| Compound | Space group | Case | Functional | Result | observed |
|---|---|---|---|---|---|
| SrFeO2 | P4/mmm | spins ferromagnetic | HSE06 | largest atomic spin magnetic moment 3.569 Bohr magnetons | SrFeO2 (P4/mmm): ordered moment 3.6 μB (for Fe, at 10 K, by neutron diffraction, on a powder) |
| ordered Sn0.5Si0.5O2 | P2, monoclinic | +2.4% equibiaxial strain in (010) | PBEsol | hole effective mass m_h* harmonically averaged over directions 4.808 mₑ; energy relative to the unstrained structure 4.182 meV atom⁻¹; direction-averaged in-plane stress σ_ip (positive for tension) 1.899 GPa | - |
| AlF6NiRb | Imma, orthorhombic | - | PBE+U | largest atomic spin magnetic moment 1.840 Bohr magnetons | - |
| L12 MnPd3 | Pm-3m, cubic | - | PBEsol | volume 14.3 Å^3/atom | MnPd3 (I4/mmm): volume 14.83 Å³/atom (diffraction) |